Computed values

CdBa₂S₃ in Immm, no. 71 by HSEsol -> calculated energy band gap 2.63 eV
Ba₄O₃ in P4̄3m, no. 215, biaxial ε∥ = +2.4%, (111) plane by DFT-HSE06 -> frequency of the lowest Γ-point optical mode (negative values denote imaginary frequencies) 78.13 1/cm
SrCaCuGa in Amm2 by DFT-HSE06 -> calculated energy band gap 0.00 eV
Sn2Ge5Si in P3m1, +3% uniaxial strain along [0001] by DFT (LDA) (remark: without LO-TO splitting) -> highest optical phonon frequency at Γ 363 1/cm
Ca2BiSbO6 in C2/m by DFT-HSE06 -> formation energy -2.02 eV atom⁻¹
Sn₃GaAu₄Mg₄ in P4̄3m, no. 215 by DFT-PBEsol -> bulk modulus B0 77 GPa
LuBaO₆Br in P312, no. 149 by r²SCAN+D3(BJ)-ATM (remark: without LO-TO splitting) -> highest optical phonon frequency at Γ 637 1/cm
PdSrSb in P6̄m2, no. 187, +3% strain along the [11̄00] axis, no transverse cell relaxation by LAK -> calculated energy band gap 0.00 eV
CuCsSe in Cmcm, no. 63, +2.4% strain along the [100] axis, no transverse cell relaxation by DFT-HSE06 (remark: without LO-TO splitting) -> highest optical phonon frequency at Γ 324 1/cm
GaSiCN in P3m1, no. 156 by MS2 -> mean atomic volume 11.0 Å³ per atom
PbCd₂S₂Te in I4̄m2, no. 119 by SevenNet-l3i5 (machine-learned potential) -> mean atomic volume 32.8 Å³ per atom
SnAlAgS₄ in I4̄, no. 82 by HISS -> calculated energy band gap 3.43 eV
BaCa2S3 in Immm by DFT-PBEsol -> speed of sound (shear waves, polycrystal) 2.741 km/s, θD from elastic constants 304.8 K
In₇NAs₆ in R3m, no. 160 by DFT-r2SCAN -> ρ 5.660 g/cm^3, average nearest-neighbor distance 2.538 angstrom, a 4.218 angstrom, lattice parameter c 72.38 angstrom, mean bond length between the As site and its 4 nearest neighbours 2.618 angstrom
TaScO₄ in I4̄m2, no. 119 by MACE-MPA-0 (machine-learned potential) -> mean atomic volume 13.5 Å³ per atom
FeNiCo in Imm2, no. 44 by MACE-MPA-0 (machine-learned potential) -> frequency of the lowest Γ-point optical mode (negative values denote imaginary frequencies) 144.9 1/cm
Ti4Cd in Fmmm by PET-MAD-S 1.6 (machine-learned potential) -> mean atomic volume 17.9 Å³ per atom
CoGe in Pnma, no. 62, biaxial ε∥ = -2%, (010) plane by DFT-r2SCAN -> frequency of the lowest Γ-point optical mode (negative values denote imaginary frequencies) 111.4 1/cm
Ta2SiC in R-3m by PET-MAD-S 1.6 (machine-learned potential) -> frequency of the lowest Γ-point optical mode (negative values denote imaginary frequencies) 125.0 1/cm
1T-VSe₂, uniaxial strain ∥ [0001]: +1% by r²SCAN+D3(BJ) -> mean atomic volume 20.5 Å³ per atom
Ga2AlN2P in P3m1 by SCAN (remark: doubtful: it includes the strain energy of another functional's geometry) -> formation energy -0.56 eV atom⁻¹
MoNbV₂C₃ in R3m, no. 160 by vdW-DF-cx -> mean atomic volume 10.7 Å³ per atom
TaB in Cmcm, +0.8% biaxial strain in the (001) plane by MACE-MPA-0 (machine-learned potential) -> mean atomic volume 11.5 Å³ per atom [experiment: unstrained TaB (Cmcm): volume 11.21 Å³/atom (diffraction)]
Sc₃O in R3̄c, no. 167 by MS1 -> near-Fermi-level density of states (DOS, window half-width ≈ 0.2 eV) 1.038 states/eV per atom
GaTi₂N in R3̄m, no. 166 by r²SCAN+rVV10 -> mean atomic volume 12.8 Å³ per atom
AuAg₃TeSe in R3, no. 146, biaxial ε∥ = +0.8%, (0001) plane by DFT-HSE06 -> frequency of the lowest Γ-point optical mode (negative values denote imaginary frequencies) 41.16 1/cm
SnInNb in Cmcm, no. 63 by DFT-HSE06 -> near-Fermi-level density of states (DOS, window half-width ≈ 0.2 eV) 0.242 states/eV per atom
wurtzite ZnTe in P63mc by BLYP -> mean atomic volume 32.6 Å³ per atom [experiment: volume 27.59 Å³/atom (diffraction)]
Zr3CuAu2Ga3Sn3 in P-1 by DFT-r2SCAN -> frequency of the lowest Γ-point optical mode (negative values denote imaginary frequencies) 35.19 1/cm
Sr2CuAg in P4/mmm by HISS -> near-Fermi-level density of states (DOS, window half-width ≈ 0.2 eV) 0.756 states/eV per atom, average Fermi velocity 5.471 10⁵ m/s, shear modulus (VRH average) 13.67 GPa, E_Hill 34.61 GPa, elastic constant C11 47.22 GPa, elastic constant C12 12.59 GPa
AuAg₂ in Immm, no. 71 by PET-OMat-S (machine-learned potential) -> mean atomic volume 17.8 Å³ per atom
BiIn₂Pt₄Ti₄Sb in I4̄, no. 82, uniaxial strain ∥ [110]: +1.5% by PET-OMAD-S (machine-learned potential) -> mean atomic volume 19.9 Å³ per atom